First-principles data

Bi4AsTeSe3Br (Cm) by PBEsol+D3(BJ) => volume per atom 29 A^3/atom
high-temperature clinoenstatite (magnesium metasilicate) by DFT (PBEsol) => volume per atom 11 A^3/atom; vs lab value: MgSiO3 (Pbca): volume 10.39 Å³/atom (diffraction)
monoclinic Ca₂I₃Br (C2/m) by DFT (PBEsol) => volume per atom 38 A^3/atom
trigonal vanadium disulfide (P3̄m1) by PBE+D3(BJ) => volume per atom 16 A^3/atom
cubic SrCaHfGeO₆ (F4̄3m) by DFT (PBEsol) => volume per atom 12 A^3/atom
cubic lanthanum hexaboride (Pm3̄m) by r2SCAN meta-GGA => volume per atom 10 A^3/atom; vs lab value: volume 10.26 Å³/atom (diffraction)
monoclinic NiZnAl₂ (P2₁/m) by MACE-MPA-0 (machine-learned potential) => volume per atom 14 A^3/atom
monoclinic Ag₂Au₃In₅ (Pm) by DFT-LDA => volume per atom 20 A^3/atom
cubic AgIr₃ (Pm3̄m) by MACE-MPA-0 (machine-learned potential) => volume per atom 15 A^3/atom
monoclinic TaAsP (C2/m) by PET-OMat-S (machine-learned potential) => volume per atom 17 A^3/atom
cubic zirconium oxysulfide by DFT-LDA => volume per atom 15 A^3/atom; vs lab value: volume 15.40 Å³/atom (diffraction)
zinc-blende AlAs (F-43m) by MACE-MPA-0 (machine-learned potential) => volume per atom 23 A^3/atom; vs lab value: volume 22.67 Å³/atom (diffraction)
quartz-type germanium dioxide by DFT-LDA => volume per atom 13 A^3/atom; vs lab value: volume 13.54 Å³/atom (298 K, diffraction)
monoclinic PtPdSi₂ (P2₁/m) by PET-OMat-S (machine-learned potential) => volume per atom 15 A^3/atom
Y2TaNbO8 (P1) by DFT (PBEsol) => volume per atom 12 A^3/atom
orthorhombic Pd₂SiGe (Pmc2₁) by DFT (PBEsol) => volume per atom 15 A^3/atom